{"formula": "SiC", "sg": "P42/mnm", "xc": "PET-OMat-S (machine-learned potential)", "average volume per atom [Å3/atom]": 10.9, "expt.": "SiC (R3m): volume 10.36 Å³/atom (diffraction)"}
{"formula": "ordered Mg₀.₇₅Zn₀.₂₅Se", "sg": "R-3m, no. 166", "xc": "r2SCAN meta-GGA", "average volume per atom [Å3/atom]": 20.0}
{"formula": "AlGeO₃", "sg": "P-31m, no. 162", "case": "P = 5 GPa", "xc": "LAK", "average volume per atom [Å3/atom]": 11.5}
{"formula": "LuIn₃C₆N₁₂", "sg": "R3, no. 146", "xc": "r2SCAN meta-GGA", "average volume per atom [Å3/atom]": 14.4}
{"formula": "Nb2Ru", "sg": "P4/mmm", "xc": "DFT-LDA", "average volume per atom [Å3/atom]": 15.9}
{"formula": "BaSr2Ca3", "sg": "P4/mmm", "xc": "PBEsol+D3(BJ)", "average volume per atom [Å3/atom]": 44.1}
{"formula": "Hg₂Cd₂Se₃Te", "sg": "Pm, no. 6", "case": "-1.5% equibiaxial strain in (100)", "xc": "PET-OMAD-S+D3(BJ) (machine-learned potential)", "average volume per atom [Å3/atom]": 28.4}
{"formula": "La2S3", "sg": "R-3c", "xc": "r2SCAN meta-GGA", "average volume per atom [Å3/atom]": 29.7, "expt.": "La2S3 (Pnma): volume 25.78 Å³/atom (diffraction)"}